Simulation summary

Within GFN1-xTB (tight binding), SnSi5C6 [Cm] is found to have a wavenumber of the lowest-lying optical phonon at the Brillouin zone centre (negative if imaginary) of 163.9 cm⁻¹. Sc3InAlN5 [Cm] was studied in DFT (PBE), where its enthalpy of formation equals -1.24 eV/atom. Within HSE06@PBE, SnGeSi2O8 [P3] (at 2 GPa) is found to have a calculated lowest direct band-gap energy E_dir of 5.003 eV. ZrSiC2 [P3m1] (+2% biaxial strain in the (0001) plane, other dimensions held) was studied in DFT-LDA, where its strain energy equals 12.30 meV per atom and its average in-plane stress (tensile positive) equals 7.362 GPa. Within SevenNet-l3i5 (machine-learned potential), Bi4PO4I [C2/m] (-1% biaxial strain in the (010) plane) is found to have a strain energy of 1.105 meV per atom and an average in-plane stress (tensile positive) of -0.878 GPa. Within DFT (PBEsol), a 2D sheet of ordered ReS1.5Se0.5 is found to have a mean nearest-neighbour distance of 2.399 Å, a separation of the outermost nuclei along the surface normal of 3.404 Å, a unit-cell parameter a of 3.027 Å, a unit-cell edge length b of 5.694 Å and a ⟨dNN⟩ (Re site, 6-fold coordination) of 2.430 Å. Within DFT (PBEsol), ordered Na0.5Li0.5NbO3 [R3] (-2.4% biaxial strain in the (0001) plane) is found to have an ε⊥ (normal to the (0001) plane) of 1.624 %. GeSi2O6 [C222] (+2% uniaxial strain along [001]) was studied in DFT (PBEsol), where its strain energy equals 1.422 meV per atom and its stress along the uniaxial loading direction (positive for tension) equals 1.622 GPa. Ge5Si7 [P3m1] (-2% uniaxial strain along [1-100]) was studied in GFN1-xTB (tight binding), where its V/N equals 22.7 Å^3/atom. LaYAl2O6 [R32] (+0.5% uniaxial strain along [0001]) was studied in HSE06@PBE, where its calculated E_gap equals 6.68 eV. In the lab, AlYO3 (Pnma) shows a bulk modulus of 204 GPa (room-temperature measured value quoted from Poirier). AlYO3 [P3m1] was studied in SevenNet-l3i5 (machine-learned potential), where its incompressibility equals 84 GPa. Within PBE+D3(BJ), WAsBr [P-6m2] (at 1.5 GPa) is found to have an average DOS within approximately ±0.2 eV of the Fermi level of 0.735 states/eV per atom.